We ran r2SCAN meta-GGA on the LaSi2N3Cl2 (0001) surface [R32] and found that its ionisation energy is 6.97 eV.
When intermetallic Ba4MnIr4Cu [P2/m] is calculated with r2SCAN meta-GGA, the calculated density is 7.20 g cm⁻³, the formation energy ΔEcp relative to the most competing phases is 86 meV/atom, the atomization energy per atom is 4.59 eV/atom and the DOS at the Fermi level is 0.58 per eV per atom.
When Mg5InAl9Te20 (magnesium indium aluminum telluride) [P1] is calculated with HSE06 hybrid DFT, the theoretical bandgap energy is 2.36 eV.
We ran r2SCAN meta-GGA on TlSr2La4Hf10Se6S20 [C2/m] and found that its volume per atom is 25.4 Å3/atom.
When SrSc2S4 (strontium scandium sulfide) [Pnma] is calculated with HSE06 hybrid DFT, the theoretical minimum direct band gap is 2.29 eV and the theoretical Eg (with SOC) is 2.28 eV.
We ran r2SCAN+rVV10 on Sn3Ta2NbSe3S3 [P63] and found that its volume per atom is 22.2 Å3/atom.
When MgNi7Hf4O16 (magnesium nickel hafnium oxide) [R-3m] is calculated with HSE06 hybrid DFT, the calculated density is 7.40 g cm⁻³ and the formation energy ΔEcp relative to the most competing phases is 122 meV/atom.
When Bi4GeSe7 [P-3m1] is calculated with G0W0 with spin-orbit coupling, the theoretical bandgap energy is 0.40 eV.
We ran r2SCAN meta-GGA on intermetallic TiV4WAg2 [P4/nmm] (remark: the magnetic order is undecided) and found that its total magnetic moment per atom is 0.00 μB per atom.
When interstitial H in W3MoSe8 [P-6m2] is calculated with r2SCAN+rVV10, against HSE06's band edges, the deepest defect level measured from the nearest band edge is 0.32 eV, the donor transition level below the conduction band minimum is 0.32 eV, the acceptor level above the VBM is 1.32 eV and the E_f(H_i⁺, EF = E_VBM) is 0.95 eV.
When Fe2AlB2 (iron aluminum boride) [P4/mbm] is calculated with r2SCAN meta-GGA, the shear modulus of elasticity is 168 GPa and the Young modulus is 413 GPa. Experiment gives Fe2AlB2 (Cmmm) a shear modulus of 107.7 GPa (298 K, mechanical resonance) and a Young's modulus of 264.5 GPa (298 K, mechanical resonance).
When NaSbO3 [Fd-3m] is calculated with r2SCAN meta-GGA, the heat of formation is -1.75 eV/atom.
We ran DFT-LDA on CaY2Al6 [I41/amd] (compare: mixture) and found that its volume V calculated within the local density approximation (LDA) is 19.52 Å3/atom and its formation energy in the local density approximation is -0.493 eV/atom.
We ran rev-vdW-DF2 on Ta6NbPdSe [P4/nmm] and found that its calculated density is 14.08 g cm⁻³, its formation energy ΔEcp relative to the most competing phases is 3 meV/atom and its DOS at the Fermi level is 0.77 per eV per atom.
We ran r2SCAN meta-GGA on intermetallic LaPd2 [I4/mmm] and found that its total magnetic moment per atom is 0.00 μB per atom.
We ran a fit to the RPA's screening (on r2SCAN's bands) on Hg2SO4 [P2/c] and found that its range-separation parameter is 1.28 Å⁻¹.